Simulation summary

[PBEsol] Ba2CuFeO3S (#129): density of states within about 0.4 eV of the Fermi energy = 0.388 states/eV per atom, spin polarisation near the Fermi level = -65.36 %, maximum spin magnetic moment on a single atom = 3.558 Bohr magnetons
[HSE06] Pt2NiCu9 (#65): density of states within about 0.4 eV of the Fermi energy = 0.286 states/eV per atom
[r2SCAN] MnAgCu2 (R-3m): density of states within about 0.4 eV of the Fermi energy = 0.327 states/eV per atom, maximum spin magnetic moment on a single atom = 4.094 Bohr magnetons
[r2SCAN] FeO (I4/mmm) (remark: not the ground state): density of states within about 0.4 eV of the Fermi energy = 1.138 states/eV per atom, Voigt–Reuss–Hill shear modulus = 69.12 GPa, polycrystalline Young's modulus (Hill) = 184.7 GPa, maximum spin magnetic moment on a single atom = 3.649 Bohr magnetons, Poisson's ratio νH in the Hill approximation = 0.336, longitudinal wave velocity of the polycrystalline aggregate = 6.829 km/s; vs lab value: FeO (Fm-3m): ordered moment = 4.03 μB (for Fe, for the composition Fe₀.₉₉O, at 8 K, by neutron diffraction, on a powder); FeO (cubic, Fm-3m): shear modulus = 46.8 GPa (single crystal, isotropic average, zero-pressure intercept of linear fit below 4.7 GPa, GHz ultrasonic interferometry); FeO (rock salt, Fm-3m): longitudinal speed of sound = 6.35 km/s (polycrystal)